Calculated properties

MgV₂O₄ [I4₁/amd], Zn_V, 1 in 8 / v2-sregTM / density of states N(E) averaged over approximately E_F ± 0.4 eV 0.435 states/eV per atom / spin polarization near E_F 7.52 % / total spin moment per cell 1.301 μ_B / max. atomic spin moment m_s 1.691 μ_B
(1 0 0)-oriented RbMoPO₅Cl surface [P4/nmm], 9.7 Å film / r2SCAN meta-GGA / electron affinity 4.33 eV
Li₂In₂SiS₆ [Cc], In_Li (q = 0) (site 2 of 2), 44-atom cell / HSE06 hybrid DFT / average displacement of first-nearest-neighbor atoms away from the defect site 0.291 Å / maximum host-atom displacement 0.523 Å
(0 1 0)-oriented HfZrCoSi₂ surface [C2/m], 3.8 Å film / HSE06 hybrid DFT / calculated band-gap energy 0.00 eV
LiAlSe₂ [Pna2₁], v_Se (q = 0) (site 1 of 2), 32-atom cell, from the pure elements / r2SCAN meta-GGA / energy of formation 3.68 eV
Ca₂VO₄, slab cut parallel to the (010) plane, about 14 Å thick (on the ordered crystal's own axes) / r2SCAN meta-GGA / max. atomic spin moment m_s 1.017 μ_B
PuBi [Fm-3m], (110) surface, 8.9 Å film / BEEF-vdW (remark: not the ground state; doubtful: it includes the strain energy of another functional's geometry) / surface energy γ 0.83 J/m2
Ba3Se2Po [P-3m1], neutral Se-on-Po antisite, 24-atom cell, from the pure elements / r²SCAN+D4 / energy of formation -1.00 eV
ZrW₂O₈ [P3̄m1], 2D slab, 1 layer / DFT-LDA / electron affinity 5.73 eV
WVS₃Te [P3m1] / DFT (PBEsol) / density of states N(E) averaged over approximately E_F ± 0.4 eV 0.410 states/eV per atom / spin polarization near E_F -10.73 % / max. atomic spin moment m_s 0.982 μ_B
(1 0 1)-oriented ordered Ta₀.₁Nb₀.₉ surface [P4/mmm], 9.6 Å film / r²SCAN+D3(BJ) / density of states N(E) averaged over approximately E_F ± 0.2 eV 1.060 states/eV per atom
SrY₂O₄ [Fd3̄m], Lu_Y, 1 in 8 / r2SCAN meta-GGA / lattice parameter a 9.758 Å / mean distance between the dopant and its 6 nearest neighbours 2.252 Å / relative variation of the volume per atom -0.653 %
Pu2Zn3Ga [R-3m] / TM (remark: doubtful: it includes the strain energy of another functional's geometry) / excess enthalpy over a mechanical mixture of Fd3̄m PuZn₂ and Fd3̄m PuGa₂ -21.86 meV/atom
(0 1 0)-oriented LuB₂C surface [Pbam], 13.5 Å film / HSE06 hybrid DFT / density of states N(E) averaged over approximately E_F ± 0.2 eV 0.167 states/eV per atom
(1 1 0)-oriented ordered PbSnS₀.₅Se₁.₅ surface [P4mm], 11.9 Å film / DFT-LDA / ionization potential (IP) 4.40 eV
ordered HfSe₁.₂₅Te₀.₇₅ [Pm] / N12-SX / calculated band-gap energy 0.32 eV
NaLi3Au4Br8 [R-3m] / PBEsol+D3 (remark: doubtful: it relaxed to a cell whose proportions differ from the given one's by over 8%) / hole conductivity effective mass (directional harmonic mean) 1.080 m_e
(0 0 1)-oriented perovskite LuGaO₃ surface [Pnma], 10.3 Å film / HSE06 hybrid DFT / calculated band-gap energy 4.25 eV
InB₅P₃As₃ [Cm], In_As (q = 0) (next to 2 B), 36-atom cell, from the pure elements / DFT (PBEsol) / energy of formation 0.92 eV
(112̄0)-oriented MgZn₂O₃ surface [P3̄m1], 4.5 Å film / HSE06 hybrid DFT / calculated band-gap energy 1.20 eV; vs measured: MgZn2O3 (alloy, P63mc): band gap 3.99 eV (film, optical transmission)
KAsSe₂ [Cc], Cl_Se (site 2 of 4), 1 in 16 / DFT (PBEsol) / substitution energy E_sub -0.22 eV
Cd2Sn4SeS5 [Amm2] / rev-vdW-DF2 / E_f -0.55 eV per atom
FePd₂Ni₅ [I4/mmm] / DFT (PBEsol) / lattice parameter a 3.644 Å / cell length c 14.00 Å / density 10.04 g/cm3 / avg. NN distance r_NN 2.473 Å / minimum nearest-neighbour distance 2.438 Å
NbSnS₂Se₂ [P3̄m1], S_Se (q = 0), 24-atom cell, from the pure elements / SevenNet-0 (machine-learned potential) (remark: doubtful: it includes the strain energy of another functional's geometry) / energy of formation -0.25 eV
(1 1 0)-oriented TaCo surface [Cmcm], 12.7 Å film / HISS / workfunction 4.09 eV
Ag3Cu [P-6m2] / DFT (PBEsol) / K_0 126 GPa
Hf₃TaN₄ [Pmm2], v_Ta (q = 0), 32-atom cell / DFT (PBEsol) / density of states N(E) averaged over approximately E_F ± 0.4 eV 0.275 states/eV per atom
Ru6Al5P [Immm], (001) surface, 18.8 Å film / DFT (PBEsol) / workfunction 4.82 eV
Na2OsRuF12 [C2] / BLYP (remark: doubtful: it includes the strain energy of another functional's geometry) / excess enthalpy over a mechanical mixture of P312 NaRuF₆ and P312 NaOsF₆ 0.037 meV/atom
Ti₄SbN₂S [P6̄m2], Cᵢ (q = 0), 32-atom cell, from the pure elements / HSE06 hybrid DFT (remark: doubtful: it includes the strain energy of another functional's geometry) / energy of formation 3.55 eV
CaZn2GaSi [I-4m2], Au substituting for Ga, 1 in 5 / MACE-MPA-0 (machine-learned potential) / substitution energy E_sub -0.28 eV
Zr2N [I41/amd] / r²SCAN+rVV10 / density of states N(E) averaged over approximately E_F ± 0.2 eV 0.402 states/eV per atom